Calculated properties

crystal  space group  system  lab value  theory  remark  result
BeHfSi  P6₃/mmc  -  -  PET-MAD-S 1.6 (machine-learned potential)  without LO-TO splitting  highest phonon wavenumber at q = 0 (without LO–TO splitting) 738 cm-1
TiMoSi₄  Amm2  uniaxial strain ε = +1.6% along [100]  -  GGA-PBEsol  -  volume 13.8 A^3/atom
MnHgSSe  P3m1  at a pressure of 1 GPa  -  GGA-PBEsol  -  magnetic moment 1.24 μB/atom
InGa₃Al₂As₆  P3m1  +1% isotropic strain within the (112̄0) plane  -  r²SCAN  -  me* 0.07 m0
SnWTe₄  P2/m  -  -  rev-vdW-DF2  without LO-TO splitting  highest phonon wavenumber at q = 0 (without LO–TO splitting) 169 cm-1
NbWS2Se2  -  sheet, +3% biaxial strain in its plane  -  GFN1-xTB (tight binding)  -  near-Fermi-level density of states (DOS, window half-width ≈ 0.2 eV) 0.871 states/eV per atom; total energy per atom referenced to zero strain 16.06 meV/atom; mean in-plane 2D stress (positive = tensile) 2.453 N/m
In₂AlN₃  I4̄m2  -  -  GGA-PBE  -  polycrystalline shear wave velocity 3.393 km s⁻¹; ΘD (elastic) 467.4 K
TiWO5  Pm  at 7.5 GPa  -  GGA-PBE  doubtful  me* 0.65 m0
Y3Si6N11  P4bm  +3% biaxial strain in the (001) plane  -  r²SCAN  -  hole effective mass (harmonic mean over directions) 1.960 m0; total energy per atom referenced to zero strain 24.57 meV/atom; mean biaxial stress (tension positive) 10.87 GPa
Fe₅CoSe₆  P3̄m1  uniaxial strain ε = +1.5% along [112̄0]  -  PET-OMat-S (machine-learned potential)  -  volume 16.5 A^3/atom
HfNbCrN₃  P3m1  -  -  SevenNet-l3i5 (machine-learned potential)  -  Hill shear modulus 51.98 GPa; aggregate Young's modulus Y (VRH) 143.3 GPa; single-crystal elastic constant C11 261.6 GPa; single-crystal elastic constant C12 181.8 GPa; single-crystal elastic constant C13 166.3 GPa; single-crystal elastic constant C33 227.5 GPa
ordered Si₀.₅Ge₀.₅  P3̄m1  -  Si0.5Ge0.5 (diamond-type random alloy, Fd-3m): highest zone-centre phonon 490 cm⁻¹ (film, 300 K, Raman scattering)  GGA-PBEsol  without LO-TO splitting  highest phonon wavenumber at q = 0 (without LO–TO splitting) 473 cm-1